At the HSE06@PBE level, CdMg3O4 [P3m1, trigonal] (applied [0001]–[11-20] shear of +1.8%) shows a calculated minimum vertical band gap of 2.570 eV.
At the HSE06 level, O4TiZr [I-4m2, tetragonal] ((001) in-plane biaxial strain of +4.5%) shows a calculated minimum vertical band gap of 3.705 eV. As measured, unstrained O4TiZr (alloy, Pbcn) has a band gap of 3.65 eV (diffuse reflectance at room temperature).